Computed values

Q: What does PBEsol give for L12 Au$_3$Pt?
A: The formation energy is 0.04 eV per atom.

Q: What does SevenNet-0 (machine-learned potential) give for ScInGa2O6 (space group R3)?
A: The formation energy is -2.19 eV per atom.

Q: What does revPBE give for C$_2$SiTa (space group P3m1) (remark: doubtful: it includes the strain energy of another functional's geometry)?
A: The formation energy is 0.08 eV per atom.

Task: estimate the r²SCAN result for GeSi$_3$ (space group P3m1).
Answer: formation energy 0.02 eV per atom

Task: estimate the optB86b-vdW result for a two-dimensional crystal of HfS$_3$ (space group P2$_1$/m) (1 layer thick) (remark: doubtful: it includes the strain energy of another functional's geometry).
Answer: formation energy -1.35 eV per atom

Q: What does PBEsol give for LiNaNb$_2$O$_6$ (space group R3)?
A: The formation energy is -2.60 eV per atom.

Task: estimate the MACE-MPA-0 (machine-learned potential) result for AlAsO$_4$ (space group P3$_1$21).
Answer: formation energy -2.15 eV per atom
Experiment gives it a formation enthalpy of -2.4721 eV/atom (298.15 K).

Q: What does SevenNet-l3i5 (machine-learned potential) give for Pd2GeSi (space group Pmn21)?
A: The formation energy is -0.50 eV per atom.

Task: estimate the PW91 result for AlGaSr (space group P$\bar{6}$m2) (remark: doubtful: it includes the strain energy of another functional's geometry).
Answer: formation energy -0.41 eV per atom

Q: What does r²SCAN give for Cs2PbSnBr2Cl4 (space group I4/mmm)?
A: The formation energy is -1.63 eV per atom.

Task: estimate the MACE-MPA-0 (machine-learned potential) result for N$_5$NiScV$_3$ (space group Amm2).
Answer: formation energy -0.45 eV per atom

Q: What does PBE give for Ag4BrCl3 (space group Pm-3m)?
A: The formation energy is -0.43 eV per atom.

Task: estimate the r²SCAN result for a sheet of HfZrS2Te2 (space group Pm) (1 layer) (remark: doubtful: it includes the strain energy of another functional's geometry).
Answer: formation energy -1.40 eV per atom

Task: estimate the PBEsol result for Ag$_3$Cl$_5$Cu$_2$ (space group C2/m).
Answer: formation energy -0.40 eV per atom

Q: What does PET-OMat-S (machine-learned potential) give for P$_2$Zr (space group Pnma)?
A: The formation energy is -0.98 eV per atom.

Task: estimate the PBEsol result for INaO$_3$ (space group P2$_1$3) (remark: doubtful).
Answer: formation energy -1.05 eV per atom
As measured, INaO3 (Pnma) has a formation enthalpy of -481.8 kJ/mol (298.15 K, National Bureau of Standards evaluation of thermochemical measurements).

Task: estimate the PBE+D3(BJ) result for a two-dimensional crystal of BiSb$_3$Te$_6$ (space group Pm) (1 layer thick).
Answer: formation energy -0.06 eV per atom

Q: What does LDA give for a two-dimensional crystal of I$_6$MnTi (space group R3) (1 layer thick) (remark: doubtful: it includes the strain energy of another functional's geometry)?
A: The formation energy is -0.85 eV per atom.

Task: estimate the PET-OMAD-S (machine-learned potential) result for Cd3HgZnTe5 (space group R3m).
Answer: formation energy -0.32 eV per atom

Task: estimate the PET-OMat-S (machine-learned potential) result for a two-dimensional crystal of BN (space group P$\bar{6}$m2) (1 layer thick) (remark: doubtful: it includes the strain energy of another functional's geometry).
Answer: formation energy -1.33 eV per atom

Task: estimate the rev-vdW-DF2 result for HfS$_3$SeSn (space group Cm).
Answer: formation energy -1.01 eV per atom

Task: estimate the PBEsol result for In3Ga3P3Sb2As (space group Cm).
Answer: formation energy -0.15 eV per atom

Task: estimate the PET-MAD-S 1.6+D3(BJ) (machine-learned potential) result for a two-dimensional crystal of SSb$_2$SeTe (space group R3m) (1 layer thick).
Answer: formation energy -0.14 eV per atom

Task: estimate the LDA result for BiSbSnTe$_4$ (space group R3m).
Answer: formation energy -0.19 eV per atom

Q: What does LDA give for a sheet of ZrSe3 (space group P21/m) (1 layer) (remark: doubtful: it includes the strain energy of another functional's geometry)?
A: The formation energy is -1.06 eV per atom.

Task: estimate the PW91 result for GeHf$_3$O$_8$ (space group C2/m) (remark: doubtful: it includes the strain energy of another functional's geometry).
Answer: formation energy -3.10 eV per atom

Q: What does revPBE give for O$_3$RuV (space group R3c) (remark: doubtful: it includes the strain energy of another functional's geometry)?
A: The formation energy is -1.51 eV per atom.

Task: estimate the PBEsol result for Ba$_4$Ge$_3$Si$_5$ (space group C2).
Answer: formation energy -0.44 eV per atom

Q: What does PW91 give for L12 Ag$_3$Au (remark: doubtful: it includes the strain energy of another functional's geometry)?
A: The formation energy is -0.05 eV per atom.

Q: What does PET-MAD-S 1.6 (machine-learned potential) give for InSc$_3$ (space group Pm$\bar{3}$m)?
A: The formation energy is -0.34 eV per atom.

Task: estimate the PBE result for CGePb$_2$ (space group R3m) (remark: doubtful: it includes the strain energy of another functional's geometry).
Answer: formation energy 1.01 eV per atom

Q: What does r²SCAN give for NbSe$_3$TaTe$_5$ (space group P1)?
A: The formation energy is -0.42 eV per atom.